Simulation summary

| crystal | symmetry | system | theory | remark | result | measured |
|---|---|---|---|---|---|---|
| MgP₄Si₂Zn | I4̄, tetragonal | beryllium substitutional on magnesium, 1 in every 5 substituted | GW (G0W0@HSE06) | - | calculated widest gap near the Fermi level 2.191 eV; calculated gap between filled and empty levels 2.191 eV | - |
| Sr2CoTaO6 | Fm-3m | - | PBEsol+SOC | - | calculated widest gap near the Fermi level 0.667 eV; calculated gap between filled and empty levels 0.667 eV | - |
| CuH₂O₆Se₂ | P2₁/c, monoclinic | bismuth substitutional on copper, 1 in every 4 substituted | vdW-DF-cx | not the ground state; doubtful | calculated widest gap near the Fermi level 1.208 eV | - |
| Al₃InN₄ | Pm, monoclinic | neutral missing nitrogen atom (site 6 of 8), 32 atoms per supercell | DD-PBE0 | doubtful | calculated widest gap near the Fermi level 2.751 eV; net spin moment of the cell 0.500 μB; largest spin moment on one atom 0.036 μB | - |
| Ag₂I₆Te | - | antimony substitutional on tellurium in a sheet, 1 in every 4 substituted | GGA-PBEsol | - | calculated widest gap near the Fermi level 1.343 eV; calculated gap between filled and empty levels 0.000 eV | - |
| Ba2FeTaO6 | Fm-3m | - | HISS | not the ground state | calculated widest gap near the Fermi level 3.817 eV; calculated gap between filled and empty levels 3.817 eV; largest spin moment on one atom 4.292 μB | - |
| NbO₄Sc | Pnc2, orthorhombic | germanium substitutional on niobium, 1 in every 8 substituted | GGA-PBEsol | - | calculated widest gap near the Fermi level 3.305 eV; calculated gap between filled and empty levels 0.000 eV | NbO4Sc (P2/c): optical gap = 4.8 eV (from a fit with excitons, not a Tauc plot, at room temperature, by diffuse reflectance, on a powder) |
| LiMnBO3 | P-6 | - | DSH | not the ground state | calculated widest gap near the Fermi level 5.932 eV; calculated gap between filled and empty levels 5.932 eV; largest spin moment on one atom 4.441 μB | - |
| Cd₄MgS₂Te₃ | R3m, rhombohedral | zinc substitutional on cadmium (site 3 of 4), 8.33% Zn substitution | HSE | - | calculated widest gap near the Fermi level 0.908 eV; calculated gap between filled and empty levels 0.908 eV | - |
| B₄O₇Pb | Pmn2₁, orthorhombic | sulfur substitutional on oxygen (site 1 of 4), 1 in every 28 substituted | r²SCAN | doubtful: the cell isn't fully relaxed | calculated widest gap near the Fermi level 4.006 eV; calculated gap between filled and empty levels 4.006 eV | - |
| C54 Al₂Ru | - | - | HSE | - | calculated widest gap near the Fermi level 0.629 eV; calculated gap between filled and empty levels 0.629 eV | band gap = 0.3 eV (polycrystal, 95% dense, Arrhenius fit of resistivity above 500 K) |
| brownmillerite Al₂Ca₂O₅ | - | - | N12 | - | calculated widest gap near the Fermi level 3.923 eV; calculated gap between filled and empty levels 3.923 eV | - |